Calculated properties

MgAl₂GeN₄ [Pmn2₁, orthorhombic] was studied in DFT-r2SCAN, where its density equals 3.89 g/cm³, its energy above competing phases equals 5 meV/atom and its cohesive energy equals 5.17 eV/atom. The (221) surface of Cu3Au-type Mn₃Sb was studied in DFT-r2SCAN, where its work function equals 3.92 eV. The (211) surface of Co₂VGa [Fm-3m, cubic] was studied in DFT-r2SCAN, where its surface energy equals 2.79 J/m². Sc₄GeSe₃ [Pm-3m, cubic] was studied in r2SCAN+rVV10, where its formation energy equals -1.68 eV per atom. Ba₂CaSb₂ [P2₁/c, monoclinic] was studied in r2SCAN+rVV10, where its density equals 4.49 g/cm³, its energy above competing phases equals 14 meV/atom and its cohesive energy equals 3.73 eV/atom. Within r2SCAN+rVV10, Cu₂InGaTe₂Se₂ [C2, monoclinic] is found to have a formation energy of -0.41 eV per atom. The (010) surface of LiSiON [Pca2₁, orthorhombic] was studied in DFT-r2SCAN, where its semilocal electron affinity equals -0.32 eV and its semilocal ionisation energy equals 5.84 eV. tetragonal spinel CuRh₂O₄ was studied in DFT-r2SCAN, where its volume equals 10.9 Å³ per atom. As measured, CuRh2O4 (I41/amd) has a volume of 10.76 Å³/atom (295 K, diffraction). The (001) surface of Cu₃SbTe₄ [I-42m, tetragonal] was studied in the study of adsorption in HSE06+D4 (starting from r2SCAN+rVV10's structures), where its adsorption energy of O by HSE06+D4 equals 1.87 eV, its adsorption energy of S by HSE06+D4 equals 0.66 eV and its adsorption energy of O less that of S by HSE06+D4 equals 1.21 eV. Within DFT-r2SCAN, LaMgNi₂ [Pmma, orthorhombic] is found to have a volume of 19.4 Å³ per atom. Within DFT-r2SCAN, BaCu₂SnSe₄ [Ama2, orthorhombic] is found to have a volume of 26.7 Å³ per atom. Experiment gives BaCu2SnSe4 (Ama2) a volume of 26.37 Å³/atom (298 K, diffraction). Within DFT-HSE06, KCdI3 [C2/c] is found to have a net magnetic moment of 0.00 μB per atom.